Simulation summary

Calculations on hexagonal Ba2AgAuBi2 intermetallic (space group P-6m2) with DFT (LDA) (remark: without LO-TO splitting) yield a highest phonon wavenumber at q = 0 (without LO–TO splitting) of 139 cm^-1.

With MACE-MPA-0 (machine-learned potential), we obtain for orthorhombic yttrium titanium cobalt hydride (YTi2CoH6) (space group Amm2) (remark: without LO-TO splitting) a highest phonon wavenumber at q = 0 (without LO–TO splitting) of 1492 cm^-1.

With DFT-PBE, we obtain for B1 CdS (remark: without LO-TO splitting) a highest phonon wavenumber at q = 0 (without LO–TO splitting) of 121 cm^-1. When CdS (F-43m) is measured, the highest zone-centre phonon is 246 cm⁻¹ (film, 4.1 nm, 100 K, in situ resonant Raman).

Calculations on In2FeF4 (space group I4/mmm) with PET-OMat-S (machine-learned potential) (remark: doubtful: it relaxed to a cell whose proportions differ from the given one's by over 8%; without LO-TO splitting) yield a highest phonon wavenumber at q = 0 (without LO–TO splitting) of 374 cm^-1.

Calculations on orthorhombic AlB5P6 (space group Amm2) with GFN1-xTB (tight binding) (remark: without LO-TO splitting) yield a highest phonon wavenumber at q = 0 (without LO–TO splitting) of 994 cm^-1.

With CHGNet 0.3.0 (machine-learned potential), we obtain for a freestanding sheet of ordered HfS0.5Se1.5 (under an in-plane biaxial strain of +1.5%) (remark: without LO-TO splitting) a highest phonon wavenumber at q = 0 (without LO–TO splitting) of 236 cm^-1.

With SevenNet-l3i5 (machine-learned potential), we obtain for orthorhombic PbSnSSe (space group Pmm2) (remark: without LO-TO splitting) a highest phonon wavenumber at q = 0 (without LO–TO splitting) of 163 cm^-1.

With DFT-PBEsol, we obtain for rhombohedral PbHgSeTe (space group R3m) (remark: without LO-TO splitting) a highest phonon wavenumber at q = 0 (without LO–TO splitting) of 149 cm^-1.

With DFT-r2SCAN, we obtain for rhombohedral Cu3TeS3Cl (space group R3m) (remark: without LO-TO splitting) a highest phonon wavenumber at q = 0 (without LO–TO splitting) of 355 cm^-1. In the lab, it shows a highest zone-centre phonon of 359 cm⁻¹ (powder, Raman).

With PET-OMat-S (machine-learned potential), we obtain for Ba3NAs (space group Pm-3m) (-0.5% uniaxial strain along [111]) (remark: without LO-TO splitting) a highest phonon wavenumber at q = 0 (without LO–TO splitting) of 117 cm^-1.

Calculations on trigonal zirconium sulfide (ZrS2) (space group P-3m1) with vdW-DF2 (remark: without LO-TO splitting) yield a highest phonon wavenumber at q = 0 (without LO–TO splitting) of 305 cm^-1. Measurements on it find a highest zone-centre phonon of 334 cm⁻¹ (1T trigonal, 300 K, micro-Raman spectroscopy).

With DFT-PBE, we obtain for zinc-blende BAs (remark: without LO-TO splitting) a highest phonon wavenumber at q = 0 (without LO–TO splitting) of 679 cm^-1. In experiments on it, the highest zone-centre phonon is 698 cm⁻¹ (zinc blende, single crystal, 294 K, Raman spectroscopy).

With SevenNet-l3i5 (machine-learned potential), we obtain for 2H-SiC (-0.5% uniaxial deformation along [11-20]) (remark: without LO-TO splitting) a highest phonon wavenumber at q = 0 (without LO–TO splitting) of 789 cm^-1. As measured, unstrained SiC (3-layer polytype, F-43m) has a highest zone-centre phonon of 795 cm⁻¹ (Raman).

Calculations on K2BiSbTe4 (space group C2/m) with PET-MAD-S 1.6 (machine-learned potential) (remark: without LO-TO splitting) yield a highest phonon wavenumber at q = 0 (without LO–TO splitting) of 137 cm^-1.

With DFT-PBEsol, we obtain for orthorhombic scandium tantalum oxide (ScTaO4) (space group Cmmm) (keeping the YTaO4 lattice) (remark: without LO-TO splitting) a highest phonon wavenumber at q = 0 (without LO–TO splitting) of 705 cm^-1.

Calculations on In3GaPSb3 (space group Pmm2) (+1.5% biaxial strain in the (001) plane) with MACE-MPA-0 (machine-learned potential) (remark: without LO-TO splitting) yield a highest phonon wavenumber at q = 0 (without LO–TO splitting) of 274 cm^-1.